Within DFT-PBE, Pt₃NiTe₄ (R3m) is found to have a density of states within about 0.2 eV of the Fermi level of 0.496 states/eV per atom.
LiMg₂Pt (Fm-3m) was studied in PET-OMAD-S (machine-learned potential), where its formation energy equals -0.6 eV per atom.
Within PET-MAD-S 1.6+D3(BJ) (machine-learned potential), Sb₂STe₂ (R3m) (+0.5% (0001) biaxial strain) is found to have a volume of 30 Å³ per atom.
Zr4Al3 (P6/mmm) was studied in DFT-PBE, where its density of states within about 0.2 eV of the Fermi level equals 0.519 states/eV per atom.
Within MS2, TaSi (Fm-3m) is found to have a density of states within about 0.2 eV of the Fermi level of 0.562 states/eV per atom and a mean Fermi velocity of 6.620 10⁵ m/s.
Mn₂CoAuGe₂ (P-6m2) was studied in DFT-PBE (remark: not the ground state), where its net magnetic moment equals 1.1 μB per atom.
Within DFT-r2SCAN, HfZrTi₂O₈ (C222) (uniaxial strain ∥ [010]: -1.5%) is found to have a lattice constant a of 5.532 Å, a lattice constant b of 9.963 Å, a lattice constant c of 5.532 Å, a density of 5.375 g/cm³, a mean distance to the nearest neighbour of 1.980 Å and a shortest distance from Hf to its first shell of neighbours of 2.016 Å.
Within rSCAN, Na₂PdC₂ (P-3m1) is found to have a calculated band gap of 1.0 eV. As measured, Na2PdC2 (P-3m1) has a smallest direct gap of 2.09 eV (powder, diffuse reflectance).
ordered W₀.₅Mo₀.₅N (P3m1) was studied in PET-OMAD-S (machine-learned potential), where its bulk modulus equals 274 GPa.
Within DFT-PBEsol, NiCu₇ (C2/m) is found to have a shortest distance from Cu to its first shell of neighbours of 2.503 Å and a longest distance from Cu to its first shell of neighbours of 2.540 Å.
Within DFT-PBEsol, Sn₃GeSi₈ (Cm) (uniaxial strain ∥ [010]: +1%) is found to have a volume of 24 Å³ per atom.
Fe₂PtPd (P4/mmm) was studied in DFT-PBE, where its net magnetic moment equals 1.6 μB per atom.
Ta₈CN₇ (Pm) (uniaxial strain ∥ [100]: +1.5%) was studied in DFT-PBEsol, where its density of states within about 0.4 eV of the Fermi level equals 0.296 states/eV per atom, its energy relative to the unstrained cell equals 2.164 meV/atom and its uniaxial stress, positive in tension equals 3.610 GPa.
PtCuAl4 (P4/mmm) was studied in EAM (force field), where its volume equals 17 Å³ per atom.
Within DFT-PBEsol, WPO5 (Pnma) (+1% biaxial strain in the (001) plane) is found to have a lattice constant a of 11.34 Å, a lattice constant b of 5.377 Å, a lattice constant c of 6.563 Å, a density of 4.893 g/cm³, a mean distance to the nearest neighbour of 1.627 Å and a shortest distance from W to its first shell of neighbours of 1.863 Å. Measurements on WPO5 (Pnma) find a = 11.188, b = 5.228, c = 6.558 Å (single crystal, single-crystal X-ray diffraction at room temperature, on the paper's own axes).
CsMnI₃ (P6₃/mmc) was studied in r2SCANh, where its net magnetic moment equals 0.0 μB per atom.
Within PW91, BaFe₂SnO₆ (P4/mmm) is found to have a net magnetic moment of 0.7 μB per atom.
Within DFT-PBEsol, zinc blende SnC is found to have a shear modulus (Hill average) of 88.44 GPa, a Young's modulus (Hill average) of 218.1 GPa, an elastic constant C11 of 211.7 GPa, an elastic constant C12 of 98.53 GPa and an elastic constant C44 of 119.3 GPa.
Within DFT-PBEsol, LaYAl₂S₆ (R32) (-2.4% (0001) biaxial strain) is found to have a volume of 19 Å³ per atom.
dyscrasite (Ag₃Sb) (Pmm2) (+0.5% (001) biaxial strain) was studied in DFT-PBEsol, where its volume equals 19 Å³ per atom. Measurements on unstrained Ag3Sb (Pmm2) find a volume of 18.93 Å³/atom (diffraction).
Within SevenNet-0 (machine-learned potential), AlBN2 (P-62m) (remark: doubtful: it includes the strain energy of another functional's geometry) is found to have a formation energy of -1.0 eV per atom.
LaAl₆ (Pm-3m) was studied in WC (remark: without LO-TO splitting), where its highest zone-center phonon frequency equals 582 cm⁻¹.
Within DFT-PBE, RhCuAl₂ (P4/mmm) (+2% (001) biaxial strain) is found to have a volume of 14 Å³ per atom.
ordered Ge₀.₇₅Si₀.₂₅ (P-3m1) was studied in PW91 (remark: doubtful: it includes the strain energy of another functional's geometry), where its formation energy equals 0.0 eV per atom.